formula, symmetry, theory, remark, volume [Å³ per atom], lab value
As2Co2La, Fmmm, HSE12s, doubtful, 19.3, "As2Co2La (I4/mmm): volume 17.21 Å³/atom (298 K, diffraction)"